Calculated properties

Compound & Space group & Case & observed & Theory & Calculated band gap [eV] \\
\hline
lanarkite-type Pb$_{2}$MoO$_{5}$ & - & ε_[100] = +3%, uniaxial & unstrained Pb2MoO5 (C2/m): band gap = 4.25 eV (single crystal, optical absorption edge) & HSE06@PBE & 3.9 \\
2H-Si$_{0.5}$Ge$_{0.5}$ & - & ε_[11-20] = -1.2%, uniaxial & Si0.5Ge0.5 (alloy, amorphous): optical gap = 1.43 eV (film, hydrogenated a-Si,Ge:H, about 50 at.% Ge, magnetron sputtered, Tauc plot) & LDA & 0.3 \\
orthorhombic Fe$_{3}$NiB$_{2}$ (iron nickel boride) & #63 & -1% biaxial strain parallel to (001) & - & PBEsol & 0.0 \\
trigonal ordered In$_{0.5}$Ga$_{0.5}$Sb & #156 & [11-20], [1-100] shear strain component = +1.5% & unstrained In0.5Ga0.5Sb (alloy, F-43m): band gap = 0.43 eV & PBE & 0.0 \\
cubic Mg$_{4}$ZrN$_{4}$ (magnesium zirconium nitride) & #215 & - & - & TPSS & 2.4 \\
thortveitite-type Ca$_{2}$As$_{2}$O$_{7}$ & - & - & - & PBE0 & 6.1 \\
FeCoNi & P3m1 & - & - & PBE & 0.0 \\
rhombohedral NiO (nickel oxide) & #166 & - & band gap = 3.5 eV (4 K, optical reflectivity) & PBE & 0.9 \\